According to PBEsol, bcc Li has a cell length a of 3.434 Å, a mass density of 0.569 g/cm3, a ⟨dNN⟩ of 2.974 Å, a minimum first-shell distance around Li of 2.974 Å and a longest Li–neighbour distance in the first coordination sphere of 2.974 Å. When it is measured, a = 3.479 Å and the density is 0.534 g/cm³ (specific gravity).

According to PBEsol, rutile SnO2 (+2.25% (001) biaxial strain) has a cell length a of 4.878 Å, a lattice constant c of 3.167 Å, a mass density of 6.643 g/cm3, a ⟨dNN⟩ of 2.070 Å, a minimum first-shell distance around O of 2.070 Å and a longest O–neighbour distance in the first coordination sphere of 2.115 Å. Experiment gives unstrained SnO2 (cassiterite, P42/mnm) a density of 6.9 g/cm³ (specific gravity). Experiment gives unstrained SnO2 (rutile, P42/mnm) a = 4.734, c = 3.185 Å.

At the PBEsol level, ordered Sc0.5In0.5N in R-3m, rhombohedral (+1.2% (10-10) biaxial strain) shows a cell length a of 3.243 Å, a lattice constant c of 15.74 Å, a mass density of 6.465 g/cm3, a ⟨dNN⟩ of 2.253 Å, a minimum first-shell distance around N of 2.235 Å and a longest N–neighbour distance in the first coordination sphere of 2.347 Å.

At the PBEsol level, hexagonal LaCl3 shows a cell length a of 7.427 Å, a lattice constant c of 4.312 Å, a mass density of 3.954 g/cm3, a ⟨dNN⟩ of 2.916 Å, a minimum first-shell distance around Cl of 2.916 Å and a longest Cl–neighbour distance in the first coordination sphere of 2.931 Å. In the lab, it shows a = 7.483, c = 4.375 Å and a density of 3.86 g/cm³ (single crystal).

According to PBEsol, TiPdGe in F-43m has a cell length a of 5.885 Å, a mass density of 7.394 g/cm3, a ⟨dNN⟩ of 2.548 Å, a minimum first-shell distance around Pd of 2.548 Å and a longest Pd–neighbour distance in the first coordination sphere of 2.548 Å.

According to PBEsol, rhombohedral MoB2 (+0.5% (0001) biaxial strain) has a cell length a of 3.015 Å, a lattice constant c of 20.75 Å, a mass density of 7.172 g/cm3, a ⟨dNN⟩ of 1.934 Å, a minimum first-shell distance around Mo of 2.209 Å and a longest Mo–neighbour distance in the first coordination sphere of 2.357 Å. Measurements on unstrained MoB2 (R-3m) find a = 3.015, c = 20.971 Å. Measurements on unstrained MoB2 (rhomb, R-3m) find a density of 7.12 g/cm³.

According to r²SCAN, LaNi2B2C in I4/mmm has a cell length a of 3.781 Å, a lattice constant c of 9.757 Å, a mass density of 6.902 g/cm3 and a ⟨dNN⟩ of 1.897 Å. Experimentally, it has a = 3.793 Å (298 K).

At the PBEsol level, Cu3Au-type SnNi3 shows a cell length a of 3.678 Å, a mass density of 9.842 g/cm3 and a ⟨dNN⟩ of 2.600 Å. Measurements on SnNi3 (Pm-3m) find a = 3.735 Å (diffraction).

According to PBEsol, Al2PSb in P-4m2 (+2.4% uniaxial strain along [110]) has a cell length a of 4.140 Å, a lattice constant c of 5.779 Å, a mass density of 3.466 g/cm3, a ⟨dNN⟩ of 2.481 Å, a minimum first-shell distance around P of 2.433 Å and a longest P–neighbour distance in the first coordination sphere of 2.433 Å.

At the PBEsol level, Mg2Ba in P63/mmc, hexagonal shows a cell length a of 6.553 Å, a lattice constant c of 10.44 Å, a mass density of 3.180 g/cm3 and a ⟨dNN⟩ of 3.376 Å. When Mg2Ba (P63/mmc) is measured, a = 6.64, c = 10.66 Å (C14).

At the rev-vdW-DF2 level, ordered GeS0.5Te0.5 in R3m, rhombohedral (-0.5% (0001) biaxial strain) shows a cell length a of 3.984 Å, a lattice constant c of 20.66 Å, a mass density of 5.349 g/cm3, a ⟨dNN⟩ of 2.689 Å, a minimum first-shell distance around Ge of 2.587 Å and a longest Ge–neighbour distance in the first coordination sphere of 3.001 Å.

At the PBEsol level, Al shows a cell length a of 4.018 Å, a mass density of 2.762 g/cm3, a ⟨dNN⟩ of 2.841 Å and an average bond length from Al to its 12 closest atoms of 2.841 Å. Experiment gives Al (Fm-3m) a = 4.05 Å and a density of 2.7 g/cm³ (cubic, 293 K).

At the PBEsol level, HAlO2 in Pmn21 shows a cell length a of 2.841 Å, a unit-cell parameter b of 4.186 Å, a lattice constant c of 4.703 Å, a mass density of 3.563 g/cm3 and a ⟨dNN⟩ of 1.361 Å. Measurements on it find a = 2.832, b = 4.224, c = 4.713 Å (diffraction, on the paper's own axes) and a density of 3.533 g/cm³ (δ).

According to PBEsol, K2S in Fm-3m, cubic ([111] axis strained uniaxially by +1%) has a cell length a of 7.353 Å, a mass density of 1.842 g/cm3, a ⟨dNN⟩ of 3.178 Å, a minimum first-shell distance around K of 3.178 Å, a longest K–neighbour distance in the first coordination sphere of 3.203 Å and an average strain perpendicular to the loading direction of -0.303 %. As measured, unstrained K2S (Fm-3m) has a density of 1.74 g/cm³. As measured, unstrained K2S (fluorite, Fm-3m) has a = 7.39 Å (X-ray diffraction).

At the PBEsol level, Na in Im-3m (at 2 GPa) shows a cell length a of 3.926 Å, a mass density of 1.262 g/cm3, a ⟨dNN⟩ of 3.400 Å, a minimum first-shell distance around Na of 3.400 Å, a longest Na–neighbour distance in the first coordination sphere of 3.400 Å and a ΔV/V of -16.61 %. Experiment gives Na (bcc, Im-3m) at ambient pressure a density of 0.97 g/cm³. Experiment gives Na (cubic, Im-3m) at ambient pressure a = 4.29 Å.

According to PBEsol, rock-salt RbBr in Fm-3m has a cell length a of 6.848 Å, a mass density of 3.420 g/cm3, a ⟨dNN⟩ of 3.424 Å and an average bond length from Br to its 6 closest atoms of 3.424 Å. Measurements on it find a = 6.87 Å (NaCl structure) and a density of 3.35 g/cm³ (single crystal, 300 K).

At the PBEsol level, ordered ZnS0.5Te0.5 in P3m1, trigonal shows a cell length a of 4.036 Å, a lattice constant c of 6.645 Å, a mass density of 5.146 g/cm3, a ⟨dNN⟩ of 2.399 Å, a minimum first-shell distance around Te of 2.561 Å and a longest Te–neighbour distance in the first coordination sphere of 2.631 Å.

At the PBEsol level, Ga3NP2 in I-4m2 (+1.5% biaxial strain in the (001) plane) shows a cell length a of 3.695 Å, a lattice constant c of 14.98 Å, a mass density of 4.629 g/cm3, a ⟨dNN⟩ of 2.197 Å, a minimum first-shell distance around N of 2.081 Å and a longest N–neighbour distance in the first coordination sphere of 2.081 Å.

According to PBEsol, NaCl-type ScSb has a cell length a of 5.809 Å, a mass density of 5.649 g/cm3, a ⟨dNN⟩ of 2.905 Å, a minimum first-shell distance around Sc of 2.905 Å and a longest Sc–neighbour distance in the first coordination sphere of 2.905 Å. As measured, it has a = 5.86 Å (rock-salt).

According to PBEsol, 2H-InCuO2 in P63/mmc, hexagonal has a cell length a of 3.310 Å, a lattice constant c of 11.54 Å, a mass density of 6.380 g/cm3, a ⟨dNN⟩ of 1.915 Å, a minimum first-shell distance around Cu of 1.824 Å and a longest Cu–neighbour distance in the first coordination sphere of 1.824 Å.

At the PBEsol level, GaN (-1.5% (0001) biaxial strain) shows a cell length a of 3.134 Å, a lattice constant c of 5.221 Å, a mass density of 6.263 g/cm3, a ⟨dNN⟩ of 1.927 Å, a minimum first-shell distance around Ga of 1.927 Å and a longest Ga–neighbour distance in the first coordination sphere of 1.946 Å. When GaN (wurtzite, P63mc) is measured, a = 3.189, c = 5.186 Å (single crystal, 5e+19 carriers per cm³, 298 K, platelets grown at high pressure, high free-electron concentration, X-ray diffraction). When unstrained GaN (P63mc) is measured, the density is 6.076 g/cm³ (single crystal, 296 K, Archimedes).

At the PBEsol level, half-Heusler CoTiSb (under an applied pressure of 2 GPa) shows a cell length a of 5.794 Å, a mass density of 7.806 g/cm3, a ⟨dNN⟩ of 2.509 Å, a minimum first-shell distance around Sb of 2.509 Å, a longest Sb–neighbour distance in the first coordination sphere of 2.509 Å and a ΔV/V of -1.222 %. Measurements on CoTiSb (MgAgAs type (half-Heusler), F-43m) at ambient pressure find a = 5.872 Å.

At the PBEsol level, α-Zr in P63/mmc (at 4.5 GPa) shows a cell length a of 3.132 Å, a lattice constant c of 5.069 Å, a mass density of 7.035 g/cm3, a ⟨dNN⟩ of 3.113 Å, a minimum first-shell distance around Zr of 3.113 Å and a longest Zr–neighbour distance in the first coordination sphere of 3.132 Å. In experiments on Zr (hexagonal, P63/mmc) at ambient pressure, the density is 6.506 g/cm³ (293 K). In experiments on Zr (α, hcp, P63/mmc) at ambient pressure, a = 3.231, c = 5.148 Å (298 K).

According to PBEsol, BiPtSe in P213, cubic has a cell length a of 6.447 Å, a mass density of 11.97 g/cm3 and a ⟨dNN⟩ of 2.650 Å. Experiment gives it a = 6.42 Å.